{"compound": "Hf3SiO8", "space_group": "C2/m", "system": "(010) plane strained biaxially by +2%", "method": "PBE", "volume [Å³ per atom]": 11.8}
{"compound": "Pt3IrSi4", "space_group": "Cm", "method": "SCAN", "density of states within about 0.4 eV of the Fermi level [states/eV per atom]": 0.215}
{"compound": "α-trisilicon tetranitride", "observed": "formation enthalpy -828.7 kJ/mol (powder, 298.15 K, fluorine combustion calorimetry)", "method": "r2SCAN", "remark": "doubtful: it includes the strain energy of another functional's geometry", "formation energy [eV per atom]": -1.28}
{"compound": "Ba3Al2TiO8", "space_group": "Cm", "system": "-0.5% biaxial strain in the (001) plane", "method": "PBEsol", "longest distance from O to its first shell of neighbours [Å]": 2.078, "strain normal to the (001) plane [%]": 0.564}
{"compound": "ScNbSn4", "space_group": "I422", "system": "(110) plane strained biaxially by +1.5%", "method": "optB88-vdW", "density of states within about 0.2 eV of the Fermi level [states/eV per atom]": 0.750}
{"compound": "rutile germanium(IV) oxide", "space_group": "P42/mnm", "system": "uniaxial strain ε = -1% along [100]", "method": "rigid-ion Morse (force field)", "energy relative to the unstrained cell [meV/atom]": 0.992, "uniaxial stress, positive in tension [GPa]": -3.380}
{"compound": "HfSi2O6", "space_group": "C222", "method": "vdW-DF-cx", "calculated band gap [eV]": 5.10}
{"compound": "zinc-blende ZnS", "system": "(001) plane strained biaxially by +3%", "method": "PBE+D3(BJ)", "energy relative to the unstrained cell [meV/atom]": 7.959, "mean in-plane stress, positive in tension [GPa]": 2.395}